orthorhombic germanium(II) selenide, two-dimensional (2D) nanosheet, 4 layers; rev-vdW-DF2; electron affinity: 3.90 eV; vs lab value: GeSe (Pnma): electron affinity = 4.27 eV (ionisation energy less the band gap)
Al1 As3 In5 P2 Sb1 [Cm]; DFT-r2SCAN; energy of mixing from In6P2As3Sb and Al6P2As3Sb in the Cm structure: 14.79 meV/atom
ordered Mg₀.₅Zn₀.₅O [Cm], In substitutional on Zn, under -1.5% of biaxial strain in the (10-10) plane ({211} on the underlying cubic axes), 1 in 9; DFT-PBEsol; calculated widest gap near the Fermi level: 1.283 eV; calculated gap between filled and empty levels: 0.000 eV; vs lab value: Mg0.5Zn0.5O (alloy): band gap = 4.5 eV (film, metastable solid solution)
Ge2 La1 Pd2 [I4/mmm], (1 0 0) facet, 8.7 Å film; PET-OMat-S (machine-learned potential); surface energy: 1.00 J/m²
lead(IV) fluoride [I4/mmm], two-dimensional (2D) nanosheet, 3 layers; DFT (LDA); electron effective mass: 0.80 electron masses
In2GaN3 [Cmc21], (100) surface, 10.4 Å film; HSE06@PBE; electron affinity: 4.61 eV
Ge1 Se6 Sn2 [R-3], two-dimensional (2D) nanosheet, 3 layers; PBE+D3(BJ); cleavage energy: 0.39 J/m²
Ge2BiSbTe5 [Cm], (010) surface, 12.3 Å film; DFT-HSE06 (remark: doubtful: the step to a band edge, which was taken from another method's bands, may not hold here); electron affinity: 3.94 eV
ordered AlAs₀.₅Sb₀.₅ [R3m], (11-20) facet, 10.6 Å film; LAK; ionization energy: 5.19 eV
Al1 Ga1 In1 Sb3 [Imm2], (1 0 0) facet, 4.4 Å film; DFT-HSE06; calculated smallest direct gap: 1.516 eV
Pt1 S2 Se2 Sn1 [P3m1], neutral vacant Se site (next to 3 Sn), 24-atom cell, from the pure elements; PBE+D3(BJ); formation energy: 1.26 eV
clinocervantite (antimony dioxide), Te substitutional on Sb (4-fold site), 1 in 12; DFT-PBEsol; calculated widest gap near the Fermi level: 2.038 eV; calculated gap between filled and empty levels: 0.000 eV; vs lab value: undoped SbO2 (Pna21): band gap = 3.26 eV (powder, UV-vis absorption at room temperature)
scheelite-type lead molybdenum oxide, (0 0 1) facet, 6.0 Å film; r2SCAN+rVV10; ionization energy: 7.35 eV
FeB-type lanthanum monosilicide, (0 1 0) facet, 10.0 Å film; DFT-PBE; mean distance to the nearest neighbour: 2.783 Å; distance between the film's outermost nuclei: 8.151 Å; shortest distance between two atoms: 2.397 Å
Al1 Ir2 Ti1 [P4/mmm], neutral vacant Ir site, 32-atom cell; DFT-PBE; density of states within about 0.4 eV of the Fermi level: 0.431 states/eV per atom
Ni2 Ru1 Si6 [P-3m1]; DFT-PBEsol; volume: 13.6 Å³ per atom
aluminium [I4/mmm]; DFT-PBE; density of states within about 0.4 eV of the Fermi level: 0.394 states/eV per atom
Ru5Pt [Pmmn], Ni substituting for Ru (next to 1 Pt and 11 Ru), 5% Ni; DFT-PBEsol; density of states within about 0.4 eV of the Fermi level: 0.995 states/eV per atom
Cu3 Ni2 [I4/mmm], (1 1 0) facet, 7.0 Å film; DFT-PBE (remark: doubtful); density of states within about 0.2 eV of the Fermi level: 1.021 states/eV per atom
Mo2 Se6 W1 [Cm], two-dimensional (2D) nanosheet, 1 layer; PBE+D3(BJ); mean distance to the nearest neighbour: 2.532 Å; height between the outermost atoms: 3.363 Å; lattice constant a: 3.285 Å; lattice constant b: 17.07 Å
ordered Sn₀.₅Si₀.₅O₂ [Cmmm], (0 1 0) facet, 9.8 Å film; DFT-PBE; surface energy: 1.13 J/m²
In1 Li1 [Pm-3m], (1 1 0) facet, 4.7 Å film; DFT-r2SCAN; mean distance to the nearest neighbour: 2.978 Å; distance between the film's outermost nuclei: 3.180 Å; shortest distance between two atoms: 2.978 Å
Mg4CdCuO6 [P2/m], N substituting for O (site 1 of 4), 8.33% N; PW91 (remark: doubtful: the moment doesn't fit the electron count, so bands are partly filled on this k-mesh); net spin moment of the cell: 1.904 μB; largest spin moment on one atom: 0.643 μB
ordered Ga₀.₂₅Al₀.₇₅P [Cc], C substitutional on P (site 2 of 4), 6.25% C; DFT-r2SCAN; lattice constant a: 13.23 Å; lattice constant b: 7.644 Å; lattice constant c: 6.647 Å; mean distance from the doped site to its 4 nearest neighbours: 2.033 Å; change in volume per atom: -2.994 %
EuCuAs [P63/mmc]; DFT-r2SCAN (remark: doubtful); density of states within about 0.4 eV of the Fermi level: 0.926 states/eV per atom; spin polarisation near the Fermi level: 89.83 %
ordered Mg₀.₅Cd₀.₁₂₅Hg₀.₁₂₅Zn₀.₂₅S [Cm]; PET-MAD-S 1.6 (machine-learned potential); shear modulus (Hill average): 21.43 GPa; Young's modulus (Hill average): 57.63 GPa; highest zone-centre vibration of the computed cell: 363.6 cm⁻¹; energy of mixing from Mg2CdZnS4 and Mg2HgZnS4 in the Pm structure: 0.117 meV/atom
Ni1 W1 [P4/mmm]; DFT-PBEsol; formation energy: 0.05 eV per atom
Ge2 Se1 Sn1 Te2 [P3m1], (11-20) facet, 8.5 Å film; rSCAN (remark: doubtful: it includes the strain energy of another functional's geometry); surface energy: 0.23 J/m²
Tl2ClI [Amm2], sheet, 1 layer; rev-vdW-DF2; calculated smallest direct gap: 2.140 eV
ordered Cd₀.₄Zn₀.₆S [R3m]; DFT-PBEsol; volume: 21.3 Å³ per atom
ordered WS₀.₅Se₁.₅ [P3m1], Bi substitutional on S, 1 in 4; DFT-PBE (remark: doubtful: it includes the strain energy of another functional's geometry); substitution energy: 2.93 eV
Si4 Ta1 Ti1 [F222], (1 1 0) facet, 8.3 Å film; r2SCAN+rVV10; calculated band gap: 0.00 eV